According to DFT-r2SCAN, WO₂ (P2₁/c) has a volume of 10 Å³/atom. Experiment gives it a volume of 11.09 Å³/atom (diffraction).

According to DFT-HSE06, Sn₆SiGe₃ (R3m) has a calculated band gap Eg of 0.0 eV.

According to DFT-PBEsol, Pb4S3Se (Pmmn) (remark: doubtful) has a mean high-frequency relative permittivity of 10.90 and a polarization-averaged long-wavelength refractive index of 3.302.

According to DFT-r2SCAN, AlMn₃V₂ (Cmmm) (-0.8% uniaxial strain along [100]) (remark: doubtful) has a density of electronic states g(E) within roughly 0.2 eV on either side of the Fermi level of 0.339 states/eV per atom, a spin polarisation in the vicinity of the Fermi level of 61.48 %, a maximum spin magnetic moment on a single atom of 3.119 μ_B, a total energy per atom referenced to zero strain of 0.633 meV per atom and an applied uniaxial stress (σ > 0 for tension) of -1.767 GPa.

At the DFT-PBEsol level, GaCuRhTi (F-43m) (on the lattice of TiRhCuSn) (remark: without LO-TO splitting) shows an ω_max(Γ) of 192 cm^-1.

According to PET-OMat-S (machine-learned potential), CuYSe₂ (P2/m) (remark: without LO-TO splitting) has an ω_max(Γ) of 209 cm^-1.

At the DFT-HSE06 level, InPd₂Sr (P6₃/mmc) shows a density of electronic states g(E) within roughly 0.2 eV on either side of the Fermi level of 0.377 states/eV per atom.

According to PBEsol+SOC, GdLaO2 (C2/m) has a magnetic moment of 1.7 μB/atom.

According to MACE-MPA-0 (machine-learned potential), MnIr5 (Cmmm) has a frequency of the lowest Γ-point optical mode (negative values denote imaginary frequencies) of 98.30 cm^-1.

According to DFT-r2SCAN, In3Pb (Pm-3m) has a volume of 28 Å³/atom.

According to GLLB-SC, MgCN₂ (R-3m) (+1.5% biaxial strain in the (0001) plane) has a calculated band gap Eg of 6.5 eV.

According to DFT-r2SCAN, Ga₄Au₄ZrHfBa₂ (Imm2) has a mean interatomic distance between zirconium and its 12 nearest neighbouring atoms of 2.974 Å.

According to r2SCAN+rVV10, Zn₂Rb₂OSe₂ (C2/m) (remark: doubtful: it includes the strain energy of another functional's geometry) has an E_f of -1.3 eV atom⁻¹.

At the DFT-HSE06 level, Zn₄CuPdLa₂ (Amm2) shows a calculated band gap Eg of 0.0 eV.

According to DFT-HSE06, CsPSSe₂ (Immm) has a frequency of the lowest Γ-point optical mode (negative values denote imaginary frequencies) of 28.96 cm^-1.

At the r2SCAN+rVV10 level, GaCdCrF₆ (P312) shows a magnetic moment of 0.3 μB/atom.

According to DFT-PBEsol, Ga3ScO6 (R-3) has an E_f of -2.2 eV atom⁻¹.

At the r2SCAN+rVV10 level, CrTiN₂ (C2/m) shows a density of electronic states g(E) within roughly 0.4 eV on either side of the Fermi level of 0.251 states/eV per atom, a spin polarisation in the vicinity of the Fermi level of -65.09 % and a maximum spin magnetic moment on a single atom of 2.338 μ_B.

According to DFT (LDA), TlF (P4/nmm) (at 1 GPa) has a frequency of the lowest Γ-point optical mode (negative values denote imaginary frequencies) of 42.60 cm^-1.

According to WC, KNa2Au3BiSb (R3m) (remark: doubtful: the gap is so narrow that the bands may be crossed or inverted) has a calculated band gap Eg of 0.0 eV.

At the DFT-r2SCAN level, GaNiTa (F-43m) shows a volume of 15 Å³/atom.

At the MACE-MPA-0 (machine-learned potential) level, Al₄Rh₃Ru (P4/mmm) shows an E_f of -1.0 eV atom⁻¹.

At the GW (G0W0@r2SCAN) level, Al₇P₃As₂Sb₂ (R3m) shows a calculated band gap Eg of 1.0 eV.

According to DFT-PBEsol, Heusler TiMnCo₂ (Fm-3m) has an E_f of -0.3 eV atom⁻¹.